DFT results

Task: estimate the PBE+U result for CuF6K2Mn [No. 127].
Answer: net moment 0.40 μB/atom

Task: estimate the DFT-r2SCAN result for Co2SnU [No. 225].
Answer: net moment 0.11 μB/atom

Q: What does DFT-r2SCAN give for BrHSr [No. 129]?
A: The net moment is 0.00 μB/atom.

Q: What does DFT-r2SCAN give for ScPd2Al [P63/mmc]?
A: The net moment is 0.00 μB/atom.

Task: estimate the r2SCAN+rVV10 result for MgP2Zn2 [No. 122].
Answer: net moment 0.00 μB/atom

Task: estimate the DFT-r2SCAN result for F8PbPd [No. 2].
Answer: net moment 0.00 μB/atom

Q: What does DFT-r2SCAN give for NaBO2 [R-3c]?
A: The net moment is 0.00 μB/atom.

Experiment gives Ca2CoO6Os (P21/c) a saturation moment per atom of 0.177 μB (powder, 5 K, SQUID hysteresis loop to 5 T).
Q: What does r2SCAN+U give for double perovskite Ca2CoO6Os?
A: The net moment is 0.10 μB/atom.